Calculated properties

ZrSnS4 in P2/m
functional: PBE+D3(BJ)
formation energy: -1.05 eV/atom

rock-salt TaC
functional: DFT-r2SCAN
volume: 11.1 Å³/atom
measured: volume = 11.04 Å³/atom (diffraction)

Mg₆CdHgZn₄O₁₂ in P1
functional: DFT (LDA)
remark: doubtful: it includes the strain energy of another functional's geometry
formation energy: -2.14 eV/atom

rhombohedral GaF₃, point defect Gaᵢ[0], 32 atoms per supercell
functional: DFT (LDA)
calculated widest gap near the Fermi level: 2.915 eV
calculated gap between filled and empty levels: 0.000 eV
measured: undoped GaF3 (R-3c): band gap = 9.8 eV

RhCo2 in Immm, (010) surface, 9.0 Å film
functional: DFT (LDA)
remark: doubtful: it includes the strain energy of another functional's geometry
surface energy: 3.00 J/m2

CrNiAs in P6̄2m, point defect P_As (next to 3 Cr and 6 Ni), 1 out of 9
functional: DFT-PBE
lattice constant a: 6.186 Å
lattice constant c: 3.604 Å
mean distance from the doped site to its 9 nearest neighbours: 2.363 Å
change in volume per atom: -1.482 %

Be3La2As3P in Amm2
functional: DFT-PBE
density: 4.338 g/cm³
mean distance to the nearest neighbour: 2.363 Å
lattice constant a: 4.257 Å
lattice constant b: 7.582 Å
lattice constant c: 13.30 Å
mean distance from P to its 2 nearest neighbours: 2.160 Å

KRbSn2O3 in R-3m
functional: DFT (LDA)
hole mass (harmonic mean over directions): 0.159 m_e
shear modulus (Hill average): 24.94 GPa
Young's modulus (Hill average): 60.10 GPa
elastic constant C11: 89.61 GPa
elastic constant C12: 26.34 GPa
elastic constant C13: 7.35 GPa

B27 TiSi, point defect Siᵢ[0], Ti-rich limit, 32-atom supercell
functional: DFT (LDA)
remark: doubtful: it includes the strain energy of another functional's geometry
formation energy: 4.71 eV

ordered Ti₀.₇₅Zr₀.₂₅O₂ in P4̄2m
functional: DFT-PBEsol
density: 5.009 g/cm³
mean distance to the nearest neighbour: 1.906 Å
lattice constant a: 4.847 Å
lattice constant c: 5.120 Å
mean distance from Ti to its 4 nearest neighbours: 1.900 Å

D022-TiGa₃, (100) surface plane, 5.7 Å thick layer
functional: DFT-r2SCAN
density of states within about 0.2 eV of the Fermi level: 0.735 states/eV per atom

TaNbO₅ in P2₁/m
functional: DFT-PBE
lattice constant a: 3.950 Å
lattice constant b: 3.856 Å
lattice constant c: 13.07 Å
density: 5.905 g/cm³
mean distance to the nearest neighbour: 1.888 Å
β of the conventional cell: 90.06 °

KS in P6̄2m
functional: PBE0
calculated widest gap near the Fermi level: 3.334 eV
calculated gap between filled and empty levels: 3.334 eV

SnSi₂Ge₃ in P3m1, point defect Sb_Ge (next to 3 Si and 1 Sn), x_Sb = 8.33%
functional: DFT-r2SCAN
density of states within about 0.4 eV of the Fermi level: 0.145 states/eV per atom

ordered Hf₀.₅Zr₀.₅W₂ in F4̄3m, point defect W_Zr[0], 24-atom host supercell, chemical potentials taken from the elemental phases
functional: revPBE
remark: doubtful: it includes the strain energy of another functional's geometry
formation energy: 1.60 eV

MoH in P42/mmc, F substituting for H, 12.5% F
functional: DFT-PBEsol
lattice constant a: 3.000 Å
lattice constant c: 4.370 Å
mean distance from the doped site to its 4 nearest neighbours: 2.060 Å
change in volume per atom: 6.372 %

ordered Ge₀.₃₇₅Si₀.₆₂₅ in R3m, point defect Sb_Si (site 4 of 5), 1 out of 20
functional: DFT (LDA)
calculated gap between filled and empty levels: 0.000 eV

Ni6In2BiSb in P2
functional: DFT-PBEsol
density of states within about 0.4 eV of the Fermi level: 0.589 states/eV per atom

Nb₂MoSi₆ in C222
functional: optB86b-vdW
density of states within about 0.2 eV of the Fermi level: 0.320 states/eV per atom

ZrSn₂S₆ in C2/m
functional: rev-vdW-DF2
mean electron effective mass: 0.73 m_e

ε-TaN in P6̄2m, (101̄0) surface plane, 10.5 Å thick layer
functional: DFT-PBEsol
mean distance to the nearest neighbour: 2.016 Å
distance between the film's outermost nuclei: 8.942 Å
shortest distance between two atoms: 1.918 Å

ordered Zr₀.₂₅Ti₀.₇₅N in Pm3̄m, point defect Mo_Zr, 1 out of 4
functional: DFT-r2SCAN
density of states within about 0.4 eV of the Fermi level: 0.433 states/eV per atom

rutile GeO₂, (001) surface plane, 7.2 Å thick layer
functional: PBEsol+D3(BJ)
electron affinity: 6.29 eV

InGaAl2N4 in I-4, (100) surface, 9.1 Å film
functional: HSEsol
calculated smallest direct gap: 1.240 eV

rock-salt PbSe in Fm3̄m, point defect v_Pb[0], Pb-rich limit, 32-atom supercell
functional: SevenNet-0 (machine-learned potential)
formation energy: 1.42 eV

ordered Sn₀.₅Si₂.₅C in P4̄2m
functional: DFT-PBE
remark: doubtful: the cell and its end members may not have kept one structure
energy of mixing from Sn3Si5 and Si5C3 in the P-43m structure: 236.8 meV/atom

BP in I4̄m2, point defect P_B[0], +1.5% biaxial (001) strain, 32-atom supercell, B-rich conditions
functional: MACE-MPA-0 (machine-learned potential)
formation energy: 2.71 eV

Y2GaSn2As in Amm2, (010) surface, 4.4 Å film
functional: DFT-PBE
work function: 3.31 eV

Li4Cu2AgAl in R-3m, (11-20) surface, 8.5 Å film
functional: PET-OMat-S (machine-learned potential)
surface energy: 0.54 J/m2

ordered Zr₀.₅Ti₀.₅O₂ in Pc
functional: GW (G0W0 from PBE)
calculated band gap: 4.56 eV
measured: Zr0.5Ti0.5O2 (alloy, Pbcn): band gap = 3.65 eV (diffuse reflectance at room temperature)

AlGa7As4Sb4 in P3m1
functional: DFT-PBEsol
formation energy: -0.17 eV/atom

Ni₃Al₄ in C2/m
functional: EAM (force field)
lowest optical phonon at the zone centre (negative if imaginary): 118.7 cm⁻¹